Pb3SnTi2O9 in Cm, -1% uniaxial strain along [010]; LDA+U (remark: doubtful: the cell may not be fully relaxed); direction-averaged hole mass m_h (harmonic mean): 0.565 m₀
olivine LiFeAsO4 in Pnma; HSE; net magnetization: 0.57 μB/atom
rhombohedral ScBN2 in R32, No. 155; DFT-LDA; volume: 10.9 Å³/atom
cubic PbHfO3; GGA-PBEsol; computed energy band gap: 2.35 eV; vs expt.: PbHfO3 (perovskite, Pbam): band gap = 3.4 eV (optical measurement)
hexagonal Au6CSi2 in P-62m, No. 189, at 16 GPa; GGA-PBEsol; mean density of states in a window of roughly ±0.2 eV centred on E_F: 0.402 states/eV per atom
CsMnSn3O8 in Pc; r²SCAN; computed band gap on the k-point mesh, which may exceed the true gap (0 if below 0.1 eV): 0.54 eV
cubic CsPbBr3, under biaxial strain of +1.5% in the (111) plane; GGA-PBEsol; E_strain: 1.015 meV per atom; average in-plane stress (tensile positive): 0.293 GPa
tetragonal KLaCd2O4 in P4/mmm, No. 123; GGA-PBEsol; ΔE_f: -1.74 eV per atom
monoclinic Ni3Cu3Sn2 in Pm, No. 6; WC; ΔE_f: -0.07 eV per atom
zinc blende ZnS in F-43m, No. 216, +1% [110] uniaxial strain; r²SCAN+D3(BJ); E_strain: 0.483 meV per atom; longitudinal stress in uniaxial tension (+) or compression (−): 0.986 GPa
high quartz (SiO2), (0001) biaxial strain, ε_∥ = -3%, ε_⊥ = 0; GGA-PBEsol (remark: doubtful); E_strain: 23.12 meV per atom
Ge2WO5 in C2/m; GGA-PBE (remark: doubtful); average electron effective mass: 0.96 m₀
orthorhombic K2AgBi in Cmcm, No. 63, under uniaxial strain of +1.5% in the [100] direction, other dimensions fixed; GGA-PBE; computed energy band gap: 0.65 eV
monoclinic HfNb3O8 in C2/m, No. 12; PET-OMat-S (machine-learned potential); compression modulus: 210 GPa
In2GaAlO6 in P-6m2, +1% biaxial strain in the (0001) plane, other dimensions held; MACE-MPA-0 (machine-learned potential); E_strain: 2.758 meV per atom; average in-plane stress (tensile positive): 3.717 GPa
tetragonal BaSr2Sn3O9 in P4/mmm, No. 123, under biaxial strain of +1.5% in the (001) plane; GGA-PBE (remark: doubtful); direction-averaged hole mass m_h (harmonic mean): 1.099 m₀
galena (PbS), under biaxial strain of +1% in the (001) plane; PET-OMat-S (machine-learned potential) (remark: without LO-TO splitting); highest-frequency Γ mode without LO–TO splitting: 44 cm^-1; vs expt.: unstrained PbS (Fm-3m): highest zone-centre phonon = 65 cm⁻¹ (at 300 K)
Sn2VSe6, sheet, +0.75% biaxial strain in its plane; MACE-MPA-0 (machine-learned potential); E_strain: 0.880 meV per atom; average in-plane stress (tensile positive): 0.441 N/m
rhombohedral SrHfO3 in R3m, No. 160, at 20 GPa; GW (G₀W₀@PBE); computed energy band gap: 5.64 eV; vs expt.: SrHfO3 (cubic perovskite, Pm-3m) at ambient pressure: band gap = 6.1 eV
tetragonal HfRuPtSi2 in I-4m2, No. 119; PET-OMat-S (machine-learned potential); c44: 68.30 GPa; Poisson's ratio (Hill): 0.314; longitudinal sound velocity v_l (polycrystalline): 5.239 km s⁻¹; shear sound speed (polycrystalline): 2.727 km s⁻¹; θ_D from elastic constants: 363.1 K
alpha-quartz GeO2 in P3221; MACE-MPA-0 (machine-learned potential); volume: 14.4 Å³/atom; vs expt.: volume = 13.53 Å³/atom (diffraction)
monoclinic HfSnO4 in P21/c, No. 14; GGA-PBE; computed direct gap E_g,dir: 1.975 eV
tetragonal ZrCu in P4/nmm, No. 129; PET-OMat-S (machine-learned potential); volume: 17.5 Å³/atom
orthorhombic RbCoNiF6 in Imma, No. 74; PBE+U; volume: 15.2 Å³/atom
monoclinic InGa3Al2P6 in Cm, No. 8, under biaxial strain of +1.6% in the (100) plane; GGA-PBE; volume: 22.3 Å³/atom
orthorhombic Na2MnAlF7 in Imma, No. 74; PBE+U; unit-cell parameter a: 7.317 angstrom; cell length b: 10.48 angstrom; c: 7.558 angstrom
Ca2IrMnO6 in P21/c; r²SCAN; net magnetization: 0.35 μB/atom
trigonal AlBN2 in P3m1, No. 156, under biaxial strain of -1% in the (0001) plane; GLLB-SC; computed direct gap E_g,dir: 6.795 eV
V2Mn3Ga6 in Pmmn; GGA-PBE; net magnetization: 0.63 μB/atom
tetragonal LiCaGaP2 in I-4m2, No. 119; GW (G₀W₀@PBE); computed direct gap E_g,dir: 1.532 eV
monoclinic Ga4Al4N7As in Pm, No. 6, at 4.5 GPa; GGA-PBE; distance from As to its farthest first-shell neighbor: 2.304 angstrom; relative volume change: -2.815 %
SnPtTe4, sheet; r²SCAN; VBM depth below vacuum: 4.90 eV